Calculated properties

We ran rSCAN on CdZn4O5 in I-4m2 (remark: doubtful: it includes the strain energy of another functional's geometry) and found that its ΔEf is -1.56 eV/atom.

When a sheet of Sn2SeTe is calculated with r²SCAN+rVV10 (remark: doubtful: it includes the strain energy of another functional's geometry), the ΔEf is -0.21 eV/atom.

When V2FeBa3O9 in P6_3/mmc, No. 194 is calculated with PBE+U, the ΔEf is -2.76 eV/atom.

When ReSSe in P-6m2, No. 187 is calculated with optB88-vdW (remark: doubtful: it includes the strain energy of another functional's geometry), the ΔEf is -0.22 eV/atom.

When NiPtZr2Si2 in P2_1/m, No. 11 is calculated with DFT (PBE) (remark: doubtful: it includes the strain energy of another functional's geometry), the ΔEf is -1.04 eV/atom.

When NiAs-type PtSb in P63/mmc is calculated with MACE-MPA-0 (machine-learned potential), the ΔEf is -0.44 eV/atom. In experiments on it, the formation enthalpy is -105 kJ/mol, or -0.545 eV/atom (298.15 K, direct synthesis calorimetry).

When Zr3S2Se4 in C2/m is calculated with r²SCAN+D3(BJ)-ATM, the ΔEf is -1.68 eV/atom.

When Mg3Cu4O7 in R3m is calculated with MACE-MPA-0 (machine-learned potential), the ΔEf is -1.48 eV/atom.

When V5Ge3 in I4/mcm, No. 140 is calculated with DFT (PBEsol), the ΔEf is -0.44 eV/atom. As measured, it has a formation enthalpy of -331.8 kJ/mol (tetragonal, 298 K).

We ran PBE+D4 on GaInS2 in R3m, No. 160 and found that its ΔEf is -0.62 eV/atom.

We ran SevenNet-0 (machine-learned potential) on MgCaCl4 in C2/m, No. 12 (C2/m ordered phase, 50% dissimilar pairs) (remark: doubtful: it includes the strain energy of another functional's geometry) and found that its ΔEf is -2.17 eV/atom.

We ran DFT-LDA on CuAlC2O6 in R-3 and found that its ΔEf is -1.89 eV/atom.

We ran PBE+D4 on Al4Te2SeS in P3m1, No. 156 (remark: doubtful: it includes the strain energy of another functional's geometry) and found that its ΔEf is -0.49 eV/atom.

When MoV4CAs4 in P3m1, No. 156 is calculated with PET-OMat-S (machine-learned potential), the ΔEf is -0.30 eV/atom.

When Hg2Cd6S3Se5 in R3m, No. 160 is calculated with r²SCAN+SOC (remark: doubtful: it includes the strain energy of another functional's geometry), the ΔEf is -0.52 eV/atom.

We ran DFT (PBEsol) on cubic BiK3 and found that its ΔEf is -0.37 eV/atom. As measured, BiK3 (P63/mmc) has a formation enthalpy of -226.5 kJ/mol.

When TaBiC2 in P3m1, No. 156 is calculated with r²SCAN+rVV10 (remark: doubtful: it includes the strain energy of another functional's geometry), the ΔEf is 0.69 eV/atom.

When Ta2O5 in Cmmm, No. 65 is calculated with DFT (PBEsol) (remark: doubtful: it includes the strain energy of another functional's geometry), the ΔEf is -2.84 eV/atom. When Ta2O5 (β) is measured, the formation enthalpy is -489 kcal/mol (powder, 298.15 K, combustion bomb calorimetry).

When AlCoIrW in P4mm, No. 99 is calculated with SevenNet-0 (machine-learned potential) (remark: doubtful: it relaxed to a cell whose proportions differ from the given one's by over 8%), the ΔEf is -0.39 eV/atom.

When Si3NbC4 in Cmmm, No. 65 is calculated with PET-OMat-S (machine-learned potential), the ΔEf is 0.46 eV/atom.

We ran DFT (PBE) on Ti3TaSi4 in Pmmm, No. 47 (remark: doubtful: it includes the strain energy of another functional's geometry) and found that its ΔEf is -0.43 eV/atom.

We ran r2SCAN meta-GGA on SnS2 in P4_2/mnm, No. 136 (remark: doubtful: it includes the strain energy of another functional's geometry) and found that its ΔEf is -0.35 eV/atom. In the lab, SnS2 (P-3m1) shows a formation enthalpy of -154 kJ/mol (298 K).

We ran revTPSS on AlIn2Sb3 in Cc, No. 9 (remark: doubtful: it includes the strain energy of another functional's geometry) and found that its ΔEf is -0.05 eV/atom.

When Pb2Si3C5 in Cm, No. 8 is calculated with PET-OMat-S (machine-learned potential), the ΔEf is 0.55 eV/atom.